indium gallium aluminum antimonide (In2Ga3AlSb6) [Cm] | PET-MAD-S 1.6 (machine-learned potential) | volume: 31.0 Å³ per atom
InGa5Te5Se, nanosheet, +1.5% biaxial strain in its plane | PBEsol | energy relative to the unstrained cell: 2.982 meV/atom | mean in-plane stress, positive in tension: 0.771 N/m
ThSe2 [Pnma] | r2SCAN | lattice constant a: 7.627 Å | lattice constant b: 4.459 Å | lattice constant c: 9.103 Å | density: 8.367 g/cm³ | mean distance to the nearest neighbour: 2.991 Å; vs experimental value: a = 7.61, b = 4.42, c = 9.064 Å (diffraction, on the paper's own axes), density = 8.5 g/cm³
Cu3Pd3Sb2 [I-4m2] | revTPSS (remark: doubtful: it includes the strain energy of another functional's geometry) | formation energy: -0.26 eV per atom